TiPN3 (Amm2, #38), point defect V_{P}[0], 30-atom supercell, elemental reference states / PBEsol (remark: doubtful) / formation energy E_f: 4.70 eV
MnFeNi (P3m1, #156), (11-20)-oriented surface, 6.1 Å thick film / PBEsol (remark: doubtful) / work function φ: 4.54 eV
Hf2Nb3CN4 (Cm, #8) / SCAN / DOS within ~0.4 eV of EF: 0.339 states/eV per atom
Li2TaNbO6 (R3, #146), point defect Li_{i}[0], 40-atom supercell, elemental reference states / PET-OMat-S (machine-learned potential) / formation energy E_f: -1.30 eV
simple cubic selenium / r2SCAN / mean atomic volume: 22.2 A^3/atom [measured: Se (P21/c): volume 30.28 Å³/atom (diffraction)]
cubic perovskite STO / r2SCAN / calculated VBM–CBM gap: 2.31 eV [measured: band gap 3.2 eV (bulk)]
zinc-blende gallium(III) phosphide, (1 1 0)-oriented surface, 11.7 Å thick film / WC (remark: doubtful: it includes the strain energy of another functional's geometry) / surface energy γ: 0.91 J/m² [measured: surface energy 1.9 J/m² (zinc-blende, (110) face)]
antimony selenoiodide (SbSeI) (Pnma, #62), point defect I_{i}[0], 24-atom supercell, elemental reference states / r²SCAN+D3(BJ) / formation energy E_f: 2.33 eV
palladium silicide (Pd2Si) (P-62m, #189) / LDA (VWN) / DOS within ~0.4 eV of EF: 0.213 states/eV per atom
Mg2SnSiN4 (I-4, #82) / PET-OMat-S+D3(BJ) (machine-learned potential) / mean atomic volume: 12.2 A^3/atom
Zr2HfTiGe4Si4 (C2, #5) / PET-OMat-S (machine-learned potential) / mean atomic volume: 16.9 A^3/atom
indium(III) antimonide (InSb) (I-4m2, #119), at a (001) biaxial strain of +1% / PBEsol / lattice constant a: 4.658 Å
In2Al2Se3Te3 (Pm, #6), atomically thin sheet, 2-layer / PBE+D4 / DOS within ~0.2 eV of EF: 0.094 states/eV per atom
iron diantimonide (FeSb2) (Pnnm, #58), (0 0 1)-oriented surface, 7.8 Å thick film / LDA (remark: doubtful) / surface energy γ: 1.43 J/m²
MoW3S8, atomically thin sheet / PBEsol / formation energy: -0.92 eV atom⁻¹
CdSnPbCl6 (P312) / PET-OMat-S (machine-learned potential) / Hill-averaged shear modulus GH: 9.76 GPa / Young's modulus E in the Hill approximation: 26.66 GPa / maximum zone-centre phonon frequency ω_max of the modelled cell: 231.0 cm⁻¹ / formation energy referenced to the P-31m phases of CdSn2Cl6 and CdPb2Cl6: -0.095 meV/atom / isotropic Poisson ratio (VRH): 0.366 / longitudinal wave speed cL in a polycrystal: 3.373 km/s